DFT results

With AM05, we obtain for W2MoN3 (space group P3m1, No. 156) (+2% biaxial strain in the (0001) plane, other dimensions held) (remark: doubtful) an E_strain of 16.96 meV per atom.
With DFT (LDA), we obtain for tetragonal LiYO2 (space group I41/amd) (remark: doubtful) a hole eff. mass (directional harmonic avg.) of 0.916 m₀.
Calculations on elemental manganese (Mn) (space group Im-3m, No. 229) (at 6 GPa) with MACE-MPA-0 (machine-learned potential) yield a volume per atom of 11 Å³/atom. In experiments on Mn (I-43m) at ambient pressure, the volume is 12.20 Å³/atom (diffraction).
With AM05, we obtain for SiPbN2F2 (space group Cmmm, No. 65) (at 5 GPa) (remark: doubtful) a D(E) averaged from about 0.2 eV below to about 0.2 eV above E_F of 0.260 states/eV per atom.
Calculations on TiNbN2 (space group P-6m2) (at 4 GPa) with DFT (r2SCAN) yield a volume per atom of 10 Å³/atom.
Calculations on Ti2CoNi3Si6 (space group Amm2, No. 38) (+1% uniaxial strain along [001]) with DFT-PBEsol yield a lattice parameter a of 3.828 angstrom, a lattice parameter b of 10.97 angstrom, a c of 7.776 angstrom, a calculated density of 5.075 g/cm³, a mean nearest-neighbour (NN) spacing of 2.339 angstrom and a shortest Ni–neighbor distance in the first coordination shell of 2.334 angstrom.
Calculations on Eu2STe (space group P4/mmm, No. 123) with SCAN yield a net magnetization of 3.5 Bohr magnetons per atom.
With SCAN, we obtain for Mn2P2S3Se3 (space group R3, No. 146) a largest on-site spin moment of 4.386 μ_B. In the lab, MnPS1.5Se1.5 (alloy, layered rhombohedral, MnPSe3 type, R-3) shows an ordered moment of 4.37 μB (for Mn, 15 K, neutron magnetic PDF).
With LAK, we obtain for InB3O6 (space group C2, No. 5) (remark: doubtful: it includes the strain energy of another functional's geometry) a ΔH_f of -2.4 eV atom⁻¹.
With DFT (LDA), we obtain for a 2D sheet of TiSn2S6 (+0.75% biaxial strain in its plane) an electron affinity of 6.1 eV.
With DFT-PBE, we obtain for rock salt nickel monocarbide a D(E) averaged from about 0.2 eV below to about 0.2 eV above E_F of 0.657 states/eV per atom.
With GFN1-xTB (tight binding), we obtain for Ga2AlPAs2 (space group Imm2) (+1.2% uniaxial strain along [001]) an E_strain of 0.646 meV per atom and a σ (uniaxial, tension positive) of 0.745 GPa.
Calculations on K4FeO3 (space group C2/m, No. 12) with DFT (r2SCAN) yield a calculated lowest unoccupied minus highest occupied band energy on the Brillouin-zone sampling grid (can exceed the band gap, 0 if smaller than 0.1 eV) of 0.56 eV.
Calculations on MgHgF4 (space group Cmmm, No. 65) with AM05 (remark: doubtful: it includes the strain energy of another functional's geometry) yield a ΔH_f of -2.3 eV atom⁻¹.
With HSE06@PBE, we obtain for CsKSiF6 (space group F-43m) (+1.5% uniaxial strain along [110]) a calculated E_gap of 9.4 eV.
With DFT-PBEsol, we obtain for InGaAl2N4 (space group Pmm2, No. 25) a volume per atom of 12 Å³/atom.